DFT results

With r2SCAN, we obtain for Cu2HgSiS2TeSe [P1] (-4.5% biaxial strain in the (001) plane) a theoretical E$_{g}$ of 0.70 eV.

Calculations on CdHg$_{3}$Te$_{4}$ [I$\bar{4}$2m] (-2% (100) biaxial strain) with HISS+SOC yield a theoretical E$_{g}$ of 0.33 eV.

Calculations on AlGaTe$_{2}$ [P4/nmm] (-1.5% (001) biaxial strain) with v2-sregTM yield a theoretical E$_{g}$ of 0.00 eV.

Calculations on SrSn$_{2}$Se$_{3}$ [Immm] (uniaxial strain ε = +1.2% along [010]) with PBEsol yield a theoretical E$_{g}$ of 0.47 eV.

With HSE06, we obtain for ScAl2GeNO [R-3m] a theoretical E$_{g}$ of 0.00 eV.

With SCAN, we obtain for zinc telluride (ZnTe) [Pnma] (under 2 GPa) a theoretical E$_{g}$ of 1.15 eV. In experiments on ZnTe (F-43m) at ambient pressure, the band gap is 2.39 eV (2 K).

With GW (G₀W₀@LDA), we obtain for Al$_{3}$P$_{2}$As [P3m1] (under 1 GPa) a theoretical E$_{g}$ of 1.83 eV.

With HSEsol, we obtain for ScHSSe [Cmc2$_{1}$] (+1% (010) biaxial strain) a theoretical E$_{g}$ of 1.90 eV.